Computed values

- CdMg2O4Zn (Pm, #6), (001) biaxial strain, ε = -1%: PBE0@PBE calculated direct band gap 3.521 eV
- Cd6S5Se (P3m1, #156): PBEsol (remark: without LO-TO splitting) ω_max(Γ) 294 cm⁻¹
- CrHfN3Zr (I4mm, #107): MACE-MPA-0 (machine-learned potential) elastic tensor component C44 72.15 GPa, Poisson's ratio from the Hill-averaged bulk and shear moduli 0.316, polycrystalline P-wave velocity 6.441 km/s, aggregate shear-wave velocity VS 3.342 km/s, Debye temperature from elastic constants 499.1 K
- ordered In0.5Ga0.5P (Pmmn, #59): PBEsol unit-cell parameter a 3.710 Å, b lattice parameter 5.293 Å, cell length c 7.502 Å, ρ 5.558 g/cm^3, mean NN distance 2.560 Å
- MoS2, sheet, uniaxial Δa/a0 = +1% at fixed transverse dimensions, with a the shortest lattice vector: PBE effective mass of electrons 0.44 m₀
- rutile GeO2 (P42/mnm, #136), (001) biaxial strain, ε = -0.5%: PBEsol (remark: without LO-TO splitting) ω_max(Γ) 827 cm⁻¹; vs observed: unstrained GeO2 (rutile-type, P42/mnm): highest zone-centre phonon = 873 cm⁻¹ (300 K, micro-Raman spectroscopy)
- Mn3NPt (R-3m, #166), at a pressure of 8 GPa: PBEsol unit-cell parameter a 5.260 Å, cell length c 6.505 Å, ρ 11.95 g/cm^3, mean NN distance 2.019 Å, shortest N–neighbor distance in the first coordination shell 1.866 Å, longest N bond length in the first coordination shell 1.866 Å
- CoW15 (Pm-3m, #221): PBE net magnetization 0.1 Bohr magnetons per atom
- C7Si6Sn (R3m, #160): r2SCAN hole conductivity effective mass (directional harmonic mean) 0.599 m₀
- NiPd6Si16Zr6 (Fm-3m, #225): PBE unit-cell parameter a 12.21 Å
- zincblende AlSb: TPSS calculated VBM–CBM gap 1.3 eV; vs observed: band gap = 1.6 eV
- N7Nb4Ta3 (I4/mmm, #139), ordered I4/mmm structure with 57% unlike-atom pairs: PET-OMat-S (machine-learned potential) GH 105.7 GPa, VRH-averaged elastic modulus E 283.6 GPa, elastic tensor component C11 471.7 GPa, elastic tensor component C12 338.0 GPa, elastic tensor component C13 151.6 GPa, elastic tensor component C33 494.6 GPa
- InNTi2 (P63/mmc, #194): r2SCAN unit-cell parameter a 3.073 Å, cell length c 14.04 Å, ρ 6.496 g/cm^3, mean NN distance 2.318 Å, shortest Ti–neighbor distance in the first coordination shell 2.099 Å, longest Ti bond length in the first coordination shell 2.099 Å; vs observed: a = 3.07, c = 13.97 Å (hexagonal), density = 6.54 g/cm³ (theoretical density from lattice parameters)
- Cd4Mg2S7Zn (R-3m, #166), (0001) plane strained biaxially by +2%, remaining dimensions unchanged: PET-OMAD-S (machine-learned potential) strain energy per atom 8.176 meV atom⁻¹, average in-plane normal stress (+ tensile, − compressive) 3.373 GPa
- ordered W0.5Mo0.5N (P-3m1, #164), (11-20) biaxial strain, ε = +3%: r2SCAN unit-cell parameter a 2.897 Å, cell length c 17.73 Å, ρ 12.22 g/cm^3, mean NN distance 2.196 Å, shortest N–neighbor distance in the first coordination shell 2.185 Å, longest N bond length in the first coordination shell 2.258 Å
- ordered Zr0.5Ti0.5O2 (Pc, #7): PBEsol (remark: doubtful) hole conductivity effective mass (directional harmonic mean) 2.853 m₀